Computed values

Q: What does PET-MAD-S 1.6 (machine-learned potential) give for hexagonal B2 Mg1 (space group P6/mmm, #191) (using the YB2 cell parameters) (remark: without LO-TO splitting)?
A: The highest Γ-point phonon frequency is 604 cm⁻¹.

Task: estimate the MACE-MPA-0 (machine-learned potential) result for rock-salt ScS (space group Fm-3m, #225) (at a pressure of 2 GPa) (remark: without LO-TO splitting).
Answer: highest Γ-point phonon frequency 298 cm⁻¹

Q: What does PET-OMAD-S (machine-learned potential) give for cubic Ge1 Li1 Tl1 (space group F-43m, #216) (remark: without LO-TO splitting)?
A: The highest Γ-point phonon frequency is 227 cm⁻¹.

Task: estimate the PET-OMAD-S (machine-learned potential) result for tetragonal Al1 In2 P2 Sb1 (space group I-4m2, #119) (remark: without LO-TO splitting).
Answer: highest Γ-point phonon frequency 382 cm⁻¹

Task: estimate the PBEsol result for MgZnO2 (space group P4/mmm) (remark: without LO-TO splitting).
Answer: highest Γ-point phonon frequency 499 cm⁻¹

Q: What does PET-MAD-S 1.6 (machine-learned potential) give for SiTiN2 (space group R-3m) (remark: without LO-TO splitting)?
A: The highest Γ-point phonon frequency is 780 cm⁻¹.

Task: estimate the PBEsol result for fluorite-type SrF2 (remark: without LO-TO splitting).
Answer: highest Γ-point phonon frequency 283 cm⁻¹
When it is measured, the highest zone-centre phonon is 383 cm⁻¹ (fluorite, 300 K).

Task: estimate the PET-OMAD-S (machine-learned potential) result for 4H-ZnS (space group P63mc) (remark: without LO-TO splitting).
Answer: highest Γ-point phonon frequency 336 cm⁻¹
In experiments on ZnS (F-43m), the highest zone-centre phonon is 278 cm⁻¹ (at 16 K, by Raman scattering).

Q: What does PBEsol give for tetragonal Al1 Ga1 N2 (space group P4/mmm, #123) (at a pressure of 10 GPa) (remark: without LO-TO splitting)?
A: The highest Γ-point phonon frequency is 679 cm⁻¹.

Task: estimate the MACE-MPA-0 (machine-learned potential) result for RuNiSi4 (space group P4/mmm) (remark: doubtful: it relaxed to a cell whose proportions differ from the given one's by over 8%; without LO-TO splitting).
Answer: highest Γ-point phonon frequency 394 cm⁻¹

Q: What does PET-OMat-S (machine-learned potential) give for tetragonal Al1 Ga2 N1 P2 (space group I-4m2, #119) (remark: without LO-TO splitting)?
A: The highest Γ-point phonon frequency is 501 cm⁻¹.

Task: estimate the PET-OMat-S (machine-learned potential) result for rhombohedral C1 Ca1 P2 (space group R-3m, #166) (remark: without LO-TO splitting).
Answer: highest Γ-point phonon frequency 1256 cm⁻¹

Task: estimate the PBE+D3(BJ) result for cubic SrCl2 (biaxial ε_∥ = +1%, (001) plane) (remark: without LO-TO splitting).
Answer: highest Γ-point phonon frequency 184 cm⁻¹

Task: estimate the PBEsol result for tetragonal Al1 In2 N3 (space group I-4m2, #119) (+2.4% uniaxial strain parallel to [001]) (remark: without LO-TO splitting).
Answer: highest Γ-point phonon frequency 650 cm⁻¹

Q: What does MACE-MPA-0 (machine-learned potential) give for β′-CuZn (biaxial ε_∥ = +1%, (111) plane) (remark: without LO-TO splitting)?
A: The highest Γ-point phonon frequency is 190 cm⁻¹.

Q: What does PET-OMAD-S (machine-learned potential) give for Hf2TiN3 (space group P-3m1) (remark: without LO-TO splitting)?
A: The highest Γ-point phonon frequency is 559 cm⁻¹.

Q: What does PET-MAD-S 1.6 (machine-learned potential) give for Ta2AsP (space group P-6m2) (remark: without LO-TO splitting)?
A: The highest Γ-point phonon frequency is 388 cm⁻¹.

Q: What does PET-OMAD-S (machine-learned potential) give for CsCl-type PdMg (space group Pm-3m, #221) (remark: without LO-TO splitting)?
A: The highest Γ-point phonon frequency is 246 cm⁻¹.

Task: estimate the RPBE result for hexagonal diamond Si (space group P63/mmc) (+0.75% shear strain between [1-100] and [11-20]) (remark: without LO-TO splitting).
Answer: highest Γ-point phonon frequency 495 cm⁻¹
Experiment gives unstrained Si (4-layer polytype, P63/mmc) a highest zone-centre phonon of 516 cm⁻¹ (powder, Raman at room temperature).

Task: estimate the PBEsol result for cubic C (space group Fd-3m, #227) (biaxial ε_∥ = +1%, (001) plane) (remark: without LO-TO splitting).
Answer: highest Γ-point phonon frequency 1290 cm⁻¹
As measured, unstrained C (diamond, Fd-3m) has a highest zone-centre phonon of 1332 cm⁻¹ (single crystal, T2g, Raman).

Q: What does SevenNet-0+D3(BJ) (machine-learned potential) give for Cl1 Na1 (biaxial ε_∥ = -0.75%, (001) plane) (remark: without LO-TO splitting)?
A: The highest Γ-point phonon frequency is 179 cm⁻¹.
In experiments on Cl1 Na1 (Fm-3m), the highest zone-centre phonon is 164 cm⁻¹ (film, far-infrared transmission).

Q: What does r²SCAN give for B2 TiRu (space group Pm-3m, #221) (remark: without LO-TO splitting)?
A: The highest Γ-point phonon frequency is 228 cm⁻¹.

Task: estimate the PBEsol result for anatase TiO2 (remark: without LO-TO splitting).
Answer: highest Γ-point phonon frequency 622 cm⁻¹
In the lab, it shows a highest zone-centre phonon of 639 cm⁻¹ (anatase, powder, Raman).

Task: estimate the SevenNet-l3i5 (machine-learned potential) result for GaAuPdSn (space group P3m1) (remark: without LO-TO splitting).
Answer: highest Γ-point phonon frequency 164 cm⁻¹

Task: estimate the PET-OMAD-S (machine-learned potential) result for rock-salt BaO (space group Fm-3m, #225) (remark: without LO-TO splitting).
Answer: highest Γ-point phonon frequency 85 cm⁻¹
In the lab, it shows a highest zone-centre phonon of 146 cm⁻¹ (infrared TO mode).

Q: What does PBEsol give for rutile-type PdF2 (remark: without LO-TO splitting)?
A: The highest Γ-point phonon frequency is 393 cm⁻¹.

Task: estimate the PET-OMAD-S (machine-learned potential) result for trigonal B1 Ca1 Ge1 H1 (space group P3m1, #156) (remark: without LO-TO splitting).
Answer: highest Γ-point phonon frequency 2022 cm⁻¹

Task: estimate the LDA result for RhAl3 (space group Pm-3m) (remark: without LO-TO splitting).
Answer: highest Γ-point phonon frequency 370 cm⁻¹